crystal & symmetry & system & functional & remark & result & expt. \\
\hline
Ag-Al compound Ag2Al & P4/nmm, no. 129 & - & r2SCAN & - & mass density 8.00 g/cm3; atomization energy per atom 3.10 eV atom⁻¹; N(EF) 0.323 per eV per atom & Ag2Al (Mg type (hP2), P63/mmc): density 8.12 g/cm³ \\
ZnSiO2(OH)2 & P2/c, no. 13 & - & r²SCAN+D4 & - & computed lowest direct bandgap 4.62 eV & - \\
Mn8Si2B3 & Pmmn & - & r2SCAN & - & cell volume per atom 11 Å³/atom & - \\
Ba2GaTaO6 (barium gallium tantalum oxide) & P63mc, no. 186 & - & r2SCAN & - & shear modulus G 81 GPa; tensile modulus 208 GPa & - \\
Cu2Cd5InS8 (copper cadmium indium sulfide) & Pm, no. 6 & - & r2SCAN & - & cell volume per atom 23 Å³/atom & - \\
Hf-Ni-Al compound HfNiAl & Imma, no. 74 & (301) slab, non-spin-polarized & r2SCAN & - & surface energy 2.2 J m⁻² & - \\
antifluorite dicalcium silicide & - & - & r2SCAN & - & cell volume per atom 31 Å³/atom & - \\
NaLi3F4 (sodium lithium fluoride) & Pm-3m, no. 221 & - & HSE06 & - & computed lowest direct bandgap 10.29 eV & - \\
Ta-Co-Rh compound Ta2Co3Rh3 & Im-3m, no. 229 & - & r2SCAN & - & computed bandgap energy 0.0 eV & - \\
Zr4C3O2 & R-3m, no. 166 & - & r2SCAN & - & shear modulus G 134 GPa; tensile modulus 334 GPa & - \\
Li2Bi2TeSe3 & R-3m & - & r²SCAN+rVV10 & - & computed lowest direct bandgap 1.91 eV & - \\
Gd3Lu4ScH8O8 & P1, no. 1 & - & r2SCAN & the magnetic order is undecided & largest atom-resolved magnetic moment 6.84 μB; saturation magnetisation μ_0M_s 0.26 T; min(E_non-FM) − EFM -2 meV per magnetic atom & - \\
Nb3Al2C (niobium aluminum carbide) & P4132, no. 213 & - & r2SCAN & - & bulk modulus 199 GPa & - \\
La3Sc2Al3O12 (lanthanum scandium aluminum oxide) & Ia-3d, no. 230 & - & an estimate of Ce³⁺'s light (r²SCAN+U ΔSCF and a learned potential's force constants) & - & predicted Stokes shift ΔS of the Ce³⁺ activator 0.38 eV; estimated PL linewidth of each Ce(III) doublet component at T = 300 K 271 meV & - \\
Ba4PtSe3 (barium platinum selenide) & I4/mmm, no. 139 & - & HSE06 & - & computed bandgap energy 2.7 eV & - \\
TlO(OH) & P21/c, no. 14 & - & HSE06 & - & computed bandgap energy 1.2 eV & - \\